Computed values

Crystal & Symmetry & Case & Method & Remark & Highest zone-center phonon frequency [cm⁻¹] & observed \\
\hline
cubic ZrN & - & +3% biaxial strain in the (001) plane, other dimensions held & PET-OMAD-S (machine-learned potential) & without LO-TO splitting & 490 & - \\
hydrophilite (CaCl$_2$) & - & - & vdW-DF-C09 & without LO-TO splitting & 250 & - \\
Al4As3Sb & Cm & - & GFN1-xTB (tight binding) & without LO-TO splitting & 366 & - \\
BN & Fmm2 & -0.75% biaxial strain in the (010) plane & GFN1-xTB (tight binding) & without LO-TO splitting & 1301 & unstrained BN (hexagonal, AA' stacking, P63/mmc): highest zone-centre phonon = 1367 cm⁻¹ (infrared spectroscopy) \\
tetragonal Bi2 Ge1 Te4 & No. 119 & - & PET-OMat-S (machine-learned potential) & without LO-TO splitting & 105 & Bi2 Ge1 Te4 (R-3m): highest zone-centre phonon = 152 cm⁻¹ (single crystal, 300 K, Raman scattering) \\
chalcopyrite LiGaTe$_2$ & No. 122 & - & PET-OMat-S+D3(BJ) (machine-learned potential) & without LO-TO splitting & 343 & highest zone-centre phonon = 340 cm⁻¹ (Raman and infrared spectra) \\
monoclinic Mn3 S1 Se3 Zn1 & No. 6 & - & PET-OMat-S (machine-learned potential) & without LO-TO splitting & 270 & - \\
Hg2SeTe & P3m1 & - & MACE-MPA-0 (machine-learned potential) & without LO-TO splitting & 137 & - \\
B20 CoSi & P213 & +1.5% shear strain between [001] and [110] & GFN1-xTB (tight binding) & without LO-TO splitting & 415 & unstrained CoSi (B20 cubic, P213): highest zone-centre phonon = 423.4 cm⁻¹ (single crystal, 40 K, inelastic neutron scattering) \\
CaTi2SnO6 & Fm-3m & - & MACE-MPA-0 (machine-learned potential) & without LO-TO splitting & 833 & - \\
CrSe2 & P63/mmc & +2% biaxial strain in the (0001) plane & rVV10 & doubtful: the differences between the cells may be largely numerical noise or rounding; without LO-TO splitting & 379 & - \\
Ti2Pb3C3Sn2 & R3m & - & SevenNet-l3i5 (machine-learned potential) & without LO-TO splitting & 607 & - \\